* trigonal Hg$_4$CdMgTe$_6$ (space group P3m1), +1.5% (0001) biaxial strain: DFT-PBEsol cell volume per atom 34.8 A^3/atom
* rhombohedral RhNaSSe (space group R3m): DFT-PBEsol cell volume per atom 19.0 A^3/atom
* trigonal HgCd$_3$S$_2$Te$_2$ (space group P3m1), uniaxial [0001] strain of +2%: AM05 cell volume per atom 30.1 A^3/atom
* tetragonal AlB$_2$P$_2$As (space group I-4m2), -1.5% (100) biaxial strain: DFT (r2SCAN) cell volume per atom 14.7 A^3/atom
* trigonal VTaCN (space group P-3m1): WC cell volume per atom 10.0 A^3/atom
* Al2NP (space group Pmn21), +1.5% biaxial strain in the (001) plane: TPSS cell volume per atom 15.1 A^3/atom
* Ca3Mg3Ge2O2 (space group Fmm2): HISS cell volume per atom 18.0 A^3/atom
* tetragonal Ag$_2$PtY$_3$ (space group P4/mmm): HISS cell volume per atom 23.2 A^3/atom
* Na3HF2 (space group Immm): DFT-PBEsol cell volume per atom 12.8 A^3/atom
* tetragonal AlHg$_2$CuTe$_4$ (space group I-42m): DFT (r2SCAN) cell volume per atom 31.2 A^3/atom
* hexagonal GaLaO$_3$ (space group P6$_3$/mmc): SevenNet-0 (machine-learned potential) cell volume per atom 14.4 A^3/atom [measured: GaLaO3 (Pnma): volume 11.74 Å³/atom (diffraction)]
* HfSn3O8 (space group Pmmm): DFT-PBEsol cell volume per atom 12.3 A^3/atom
* ScHfTi2N4 (space group P2/m): DFT-PBEsol cell volume per atom 10.2 A^3/atom
* Ta2O5 (space group C2/m), -2% biaxial strain in the (100) plane: r²SCAN+D3(BJ)-ATM+SOC cell volume per atom 16.4 A^3/atom [measured: unstrained Ta2O5 (Pmmm): volume 12.73 Å³/atom (diffraction)]
* rhombohedral Zn$_2$BeMgS$_4$ (space group R3m): DFT (r2SCAN) cell volume per atom 19.0 A^3/atom
* monoclinic ZnHg$_2$MgCd$_2$S$_6$ (space group Cm), -2% (001) biaxial strain: DFT-PBEsol cell volume per atom 23.1 A^3/atom